With vdW-DF-cx, we obtain for KFrI2 in R-3m (+3% biaxial strain in the (0001) plane, other dimensions held) a strain energy per atom of 5.505 meV/atom and a ⟨σ∥⟩ (tension positive) of 0.554 GPa.
Calculations on Bi3Au2CuCa6 in Immm with vdW-DF3-opt2 yield a V/N of 26.3 Å³ per atom.
Calculations on AlAgZr2 in Pmmm with DFT (PBEsol) yield a longitudinal wave velocity of the polycrystalline aggregate of 4.971 km s⁻¹, an aggregate shear-wave velocity VS of 2.511 km s⁻¹ and a θD from the mean sound velocity of 314.6 K.
Calculations on K2GeSnBi2 in P3m1 with HISS yield a single-crystal elastic constant C33 of 34.82 GPa, a single-crystal elastic constant C44 of 12.18 GPa, an isotropic Poisson ratio (VRH) of 0.242, a longitudinal wave velocity of the polycrystalline aggregate of 2.878 km s⁻¹, an aggregate shear-wave velocity VS of 1.679 km s⁻¹ and a θD from the mean sound velocity of 167.4 K.
Calculations on PtIrSr2CN in F222 with DFT (PBEsol) yield a bulk modulus of 107 GPa.
With r2SCAN meta-GGA, we obtain for Ga4BNP4 in Cm a formation energy of -0.35 eV/atom.
Calculations on Al5GaP5As in Cm (at 3 GPa) with r2SCAN meta-GGA yield a V/N of 20.2 Å³ per atom.
Calculations on GaAl2Zr6C3 in C2/m with PET-OMAD-S (machine-learned potential) yield a lowest Γ-point phonon frequency excluding acoustic modes (imaginary reported as negative) of 93.13 cm⁻¹.
Calculations on CuYGe in P63mc with HISS (remark: without LO-TO splitting) yield a top zone-centre optical mode of 235 cm⁻¹.
Calculations on NbTi3C2 in R-3m with MACE-MPA-0 (machine-learned potential) yield a formation energy of -0.63 eV/atom.
With vdW-DF-cx, we obtain for BiSb3P4Se4 in P1 (on the lattice of BiSb3P4S4) a calculated lowest direct bandgap of 0.711 eV.
Calculations on RbN3 in R-3m with SG4 yield a calculated lowest direct bandgap of 4.573 eV.
With HSE06 hybrid DFT, we obtain for In2CoPd in Fm-3m a bulk modulus of 109 GPa.
Calculations on Bi2Ti4Sb5As in Amm2 with r2SCAN meta-GGA yield a unit-cell parameter a of 5.841 Å, a unit-cell edge length b of 9.478 Å, a c-axis lattice parameter of 9.424 Å, a crystal density of 8.231 g/cc, a mean nearest-neighbour distance of 2.871 Å and a distance from bismuth to the closest atom in its first coordination shell of 2.830 Å.
Calculations on Na2KH3 in Immm with DFT (PBEsol) yield a low-frequency dielectric constant of 20.7.
With vdW-DF3-opt2, we obtain for Pt2Nb2Sr in I4/mmm a DOS within ~0.2 eV of EF of 1.132 states/eV per atom.
With DFT (PBEsol), we obtain for Y2SbSe in R-3m a V/N of 25.8 Å³ per atom.
Calculations on BeZnPb2Sb2As2 in P1 with DFT-LDA yield a DOS within ~0.4 eV of EF of 0.174 states/eV per atom.
With DFT-LDA, we obtain for InCuBe2Te4 in I-42m a formation energy of -0.25 eV/atom.
With revTPSS, we obtain for HfSnGe2 in P3m1 a DOS within ~0.4 eV of EF of 0.262 states/eV per atom.
With HSE06 hybrid DFT, we obtain for Au3RbTe2 in P-3m1 a bulk modulus of 8 GPa.
With rVV10, we obtain for H2HgNCl in Pmma (+1% uniaxial strain along [010], other dimensions held) (remark: without LO-TO splitting) a top zone-centre optical mode of 3237 cm⁻¹.
With DFT (PBEsol), we obtain for GaLi2BTe4 in I-4 a V/N of 26.1 Å³ per atom.
With DFT (PBEsol), we obtain for NaBTiO4 in I-4 a bulk modulus of 61 GPa.
With DFT (PBEsol), we obtain for AuAg3Nb in Cm a formation energy of 0.16 eV/atom.
With HSEsol, we obtain for Ga7Zr in Fm-3m (remark: without LO-TO splitting) a top zone-centre optical mode of 222 cm⁻¹.
Calculations on Cr2S3Se in P3m1 (at 8 GPa) with r2SCAN+D3(BJ) yield a ΔV/V0 of -11.67 %.
In experiments on CdP2 (P43212), the band gap is 2.06 eV (single crystal, 300 K). Calculations on cadmium diphosphide in Pna21 with HSE06 hybrid DFT yield a calculated band gap Eg of 2.10 eV.
Calculations on ScSiTe3 in P-31m with rVV10 (remark: without LO-TO splitting) yield a top zone-centre optical mode of 486 cm⁻¹.
With r2SCAN-L, we obtain for Al2GaN2P in P3m1 (remark: doubtful: it includes the strain energy of another functional's geometry) a formation energy of -0.70 eV/atom.
Calculations on GaRb2F5 in P4/mmm with HISS yield a calculated lowest direct bandgap of 9.101 eV, an arithmetic mean of the Voigt and Reuss shear moduli of 13.92 GPa, a VRH Young's modulus of 35.31 GPa, a single-crystal elastic constant C11 of 42.46 GPa, a single-crystal elastic constant C12 of 5.12 GPa and a single-crystal elastic constant C13 of 14.64 GPa.
Calculations on mercury peroxide in Pa-3 (at 10 GPa) with HSE06 hybrid DFT (remark: doubtful) yield a calculated band gap Eg of 1.11 eV.